{"formula": "ordered HgTe₀.₇₅Se₀.₂₅", "sg": "#215", "xc": "PET-OMat-S+D3(BJ) (machine-learned potential)", "bulk elastic modulus [GPa]": 40}
{"formula": "NbAs", "sg": "I41md", "xc": "SevenNet-l3i5 (machine-learned potential)", "bulk elastic modulus [GPa]": 178, "expt.": "bulk modulus 180 GPa (tetragonal, high-pressure XRD)"}
{"formula": "CsTlTiH₆", "sg": "#156", "xc": "DFT (PBE)", "bulk elastic modulus [GPa]": 12}
{"formula": "Ag6InSn", "sg": "P4/mmm", "xc": "DFT (PBEsol)", "bulk elastic modulus [GPa]": 101}
{"formula": "Cu2O", "sg": "Pn-3m", "xc": "DFT-LDA", "bulk elastic modulus [GPa]": 147, "expt.": "bulk modulus 111.96 GPa (298 K, adiabatic)"}
{"formula": "HgIn₂As₂Br₂", "sg": "#5", "xc": "MACE-MPA-0 (machine-learned potential)", "remark": "doubtful: it relaxed to a cell whose proportions differ from the given one's by over 8%", "bulk elastic modulus [GPa]": 12}
{"formula": "LuRbTe₂", "sg": "#140", "xc": "SevenNet-0 (machine-learned potential)", "bulk elastic modulus [GPa]": 12}
{"formula": "GaN", "sg": "#194", "xc": "DFT (PBEsol)", "bulk elastic modulus [GPa]": 219, "expt.": "GaN (hexagonal, P63mc): bulk modulus 210 GPa (Voigt average of measured single-crystal stiffnesses)"}
{"formula": "AlBNP", "sg": "#156", "xc": "DFT (PBEsol)", "bulk elastic modulus [GPa]": 171}
{"formula": "HfTiN2", "sg": "P-6m2", "xc": "PET-OMAD-S (machine-learned potential)", "bulk elastic modulus [GPa]": 243}
{"formula": "ZrGeO4", "sg": "I-4m2", "xc": "rigid-ion Morse (force field)", "remark": "doubtful: it relaxed to a cell whose proportions differ from the given one's by over 8%", "bulk elastic modulus [GPa]": 217, "expt.": "ZrGeO4 (I41/a): bulk modulus 238 GPa (high-pressure angle-dispersive powder X-ray diffraction)"}
{"formula": "Al₃V₃As₈", "sg": "#146", "xc": "PET-OMat-S (machine-learned potential)", "bulk elastic modulus [GPa]": 49}